Computed values

crystal & symmetry & case & theory & result & experimental value \\
\hline
Ga2Se2Te & I41md & - & HSEsol & calculated smallest direct gap 2.636 eV & - \\
HfZrNiS$_{4}$ & Cm & +2% biaxial strain in the (001) plane & HSE06 & calculated smallest direct gap 0.978 eV; energy relative to the unstrained cell 7.147 meV/atom; mean in-plane stress, positive in tension 2.885 GPa & - \\
MgB$_{2}$SeS$_{3}$ & Cm & +2.25% biaxial strain in the (100) plane, other dimensions held & HSE06 & calculated smallest direct gap 3.166 eV; energy relative to the unstrained cell 6.867 meV/atom; mean in-plane stress, positive in tension 2.580 GPa & - \\
Y4Se3SCl4 & Fmm2 & +1.5% shear strain between [100] and [001] & rVV10 & calculated smallest direct gap 2.312 eV & - \\
perovskite KZnF$_{3}$ & Pm$\bar{3}$m & +3% biaxial strain in the (001) plane & PBEsol & calculated smallest direct gap 5.191 eV & - \\
BaSrCa2O2Te2 & P3m1 & +1.2% biaxial strain in the (0001) plane & HSE06 & calculated smallest direct gap 2.896 eV & - \\
SbSeCl & P3m1 & - & r2SCAN+D3(BJ) & calculated smallest direct gap 1.141 eV & - \\
β-cristobalite SiO$_{2}$ & I$\bar{4}$2d & +3% uniaxial strain along [100] & r²SCAN & calculated smallest direct gap 6.367 eV & unstrained SiO2 (P42/mnm): optical gap = 8.75 eV (single crystal, 290 K, optical absorption threshold) \\